DFT results

At the DFT-PBE level, TaNbO₅ [I4mm] (under an applied pressure of 2 GPa) shows a V/N of 18.9 Å3/atom.
At the PET-MAD-S 1.6 (machine-learned potential) level, Lu2Si2O7 [C2/m] shows a V/N of 12.5 Å3/atom. As measured, it has a volume of 12.51 Å³/atom (293 K, diffraction).
At the DFT-PBEsol level, GaAl₂PAs₂ [P3m1] shows a V/N of 22.0 Å3/atom.
At the DFT-PBEsol level, GaAl₂P₃ [I4̄m2] (biaxial ε∥ = +1%, (100) plane) shows a V/N of 20.6 Å3/atom.
According to DFT-PBEsol, TaVO₅ [P2₁/m] has a V/N of 12.8 Å3/atom. Experimentally, TaVO5 (Pnma) has a volume of 16.19 Å³/atom (diffraction).
At the revPBE level, CdZnS₂ [P3m1] shows a V/N of 24.1 Å3/atom.
According to MACE-MPA-0 (machine-learned potential), NaZnHBr₂ [Pmmm] (under an applied pressure of 15 GPa) has a V/N of 15.9 Å3/atom.
At the DFT-PBEsol level, PtPdTe2S2 [P2/m] shows a V/N of 21.1 Å3/atom.
At the rigid-ion Morse (force field) level, MnTiO3 [R3c] (at 2.5 GPa) shows a V/N of 10.6 Å3/atom. As measured, MnTiO3 (R-3) at ambient pressure has a volume of 10.89 Å³/atom (diffraction).
At the DFT-PBE level, NbWMo₂Ge₈ [Pmmm] (uniaxially strained by +2% along [100]) shows a V/N of 16.0 Å3/atom.
At the DFT-PBEsol level, ScIn₂GaO₆ [R3] (uniaxially strained by +2% along [11̄00]) shows a V/N of 11.7 Å3/atom.
According to optB88-vdW, CuPbAs [P4₂/mmc] has a V/N of 28.3 Å3/atom.
According to PET-OMAD-S (machine-learned potential), LuAuSn [F-43m] (-0.8% uniaxial strain along [001]) has a V/N of 23.6 Å3/atom. In the lab, unstrained LuAuSn (F-43m) shows a volume of 23.58 Å³/atom (diffraction).
According to PET-OMat-S (machine-learned potential), MoHfP₂ [P3̄m1] (uniaxially strained by +3.6% along [112̄0]) has a V/N of 16.4 Å3/atom.
According to PET-MAD-S 1.6 (machine-learned potential), cubic Ag2O [Pn-3m] has a V/N of 18.0 Å3/atom. When Ag2O (Pn-3m) is measured, the volume is 17.98 Å³/atom (diffraction).
According to DFT-PBE, Sn3SiC4 [P-43m] has a V/N of 14.7 Å3/atom.
At the DFT (LDA) level, TiIr₃O₈ [P2/m] (uniaxially strained by +1% along [001]) shows a V/N of 10.4 Å3/atom.
According to PBE+U, SrCo₂Si₂O₈ [C2] has a V/N of 14.7 Å3/atom.
According to PET-OMat-S (machine-learned potential), dhcp aluminum has a V/N of 16.4 Å3/atom. As measured, Al (Fm-3m) has a volume of 16.41 Å³/atom (diffraction).
According to rev-vdW-DF2, TaNbS₄ [P6̄m2] (biaxial ε∥ = +0.8%, (0001) plane) has a V/N of 19.1 Å3/atom.
At the PBE+D3(BJ) level, MoReTe₄ [Cm] shows a V/N of 24.5 Å3/atom.
According to DFT-PBE, cesium hexabromostannate [Fm3̄m] has a V/N of 39.5 Å3/atom.
According to rVV10, NbTiMo₂Te₈ [Pmm2] has a V/N of 27.2 Å3/atom.
According to DFT-PBE, CdZnTe₂ [P6₃mc] has a V/N of 32.8 Å3/atom.
At the PW91 level, spinel cadmium indate [Fd3̄m] shows a V/N of 14.3 Å3/atom. As measured, CdIn2O4 (Fd-3m) has a volume of 13.75 Å³/atom (diffraction).
According to PET-OMat-S+D3(BJ) (machine-learned potential), CdHgSTe [P3m1] (biaxial ε∥ = -0.8%, (0001) plane) has a V/N of 29.9 Å3/atom.
According to DFT-PBEsol, monoclinic sodium hydroxide has a V/N of 10.4 Å3/atom. Experiment gives it a volume of 10.98 Å³/atom (diffraction).
According to DFT-PBEsol, Mg7S5Se2 [I-4m2] has a V/N of 23.5 Å3/atom.
According to DFT-PBEsol, CoTiNiAl [Pmmm] has a V/N of 12.2 Å3/atom.
According to DFT-PBE, Mn5Si3-type pentaniobium trisilicide has a V/N of 16.4 Å3/atom. As measured, Nb5Si3 (I4/mcm) has a volume of 15.91 Å³/atom (diffraction).
At the rev-vdW-DF2 level, epsilon-gallium telluride shows a V/N of 30.7 Å3/atom. When GaTe (C2/m) is measured, the volume is 29.94 Å³/atom (diffraction).
According to DFT-PBEsol, FeRhPtAl [Pmmm] (under an applied pressure of 1.5 GPa) has a V/N of 13.4 Å3/atom.